Calculated properties

## AgIn$_2$ (space group C2/m)
PET-MAD-S 1.6 (machine-learned potential) results
remark: doubtful
atomic volume: 22.5 Å3/atom
expt.: AgIn2 (I4/mcm): volume 22.17 Å³/atom (diffraction)

## fcc titanium
GFN1-xTB (tight binding) results
atomic volume: 18.3 Å3/atom
expt.: Ti (P63/mmc): volume 17.66 Å³/atom (diffraction)